* AgAu$_3$Cu$_2$ (No. 123): r2SCAN+SOC theoretical electronic band gap 0.00 eV
* HfZr2Pd (P4/mmm): BEEF-vdW volume 20.8 Å3/atom
* CuGe$_4$Ni (No. 166): PBEsol lowest optical phonon frequency at Γ (imaginary shown as negative) 61.83 cm-1
* Au$_3$Rh (No. 221): LDA (VWN) (remark: doubtful: it includes the strain energy of another functional's geometry) mixing energy relative to Au and Rh in the Fm$\bar{3}$m structure 160.3 meV atom⁻¹
* Cd$_2$Cl$_6$Mg (No. 12): HSE06+D3(BJ) bulk elastic modulus 24 GPa
* delafossite CuO$_2$Sc (No. 166), +0.5% (11$\bar{2}$0) biaxial strain: optB88-vdW volume 13.0 Å3/atom; vs measured: unstrained CuO2Sc (R-3m): volume = 12.75 Å³/atom (diffraction)
* Al$_5$Y (No. 123): PBEsol directionally averaged bare plasma frequency 6.703 eV, basal-plane Drude plasma energy ħω_p 7.842 eV, unscreened plasma frequency along c 3.433 eV, direction-averaged ρλ 9.439 10⁻¹⁶ Ω m², basal-plane ρλ 7.239 10⁻¹⁶ Ω m², bulk resistivity × MFP, c direction 24.07 10⁻¹⁶ Ω m²
* AlHg$_3$La$_3$Mg$_2$Y$_3$ (No. 44): MACE-MPA-0 (machine-learned potential) (remark: without LO-TO splitting) maximum zone-center phonon frequency (no LO-TO splitting) 217 cm-1
* RhNiZn2 (P4/mmm): PET-OMat-S (machine-learned potential) volume 13.0 Å3/atom
* Cd$_4$MgS$_5$ (No. 119): PBEsol theoretical minimum direct energy gap 1.348 eV
* Al$_2$GaN$_3$ (No. 139), -2.4% (001) biaxial strain: r2SCAN volume 8.4 Å3/atom
* RuTi$_3$ (No. 123): SCAN heat of formation -0.43 eV per atom
* O$_5$PbSrZr (No. 2): r2SCAN (remark: without LO-TO splitting) maximum zone-center phonon frequency (no LO-TO splitting) 758 cm-1
* Br$_3$Cl$_2$ILi$_6$ (No. 1): CAM-B3LYP (remark: doubtful: it includes the strain energy of another functional's geometry) energy of mixing ΔE$_{mix}$ (reference states: Li$_3$ClI$_2$ and Li$_3$ClBr$_2$, both in space group Imm2) 4.360 meV atom⁻¹
* HfS$_4$Se$_2$Sn$_2$ (No. 164): HSE12s theoretical minimum direct energy gap 2.007 eV
* Ti2InO (P63/mmc): MACE-MPA-0 (machine-learned potential) volume 14.5 Å3/atom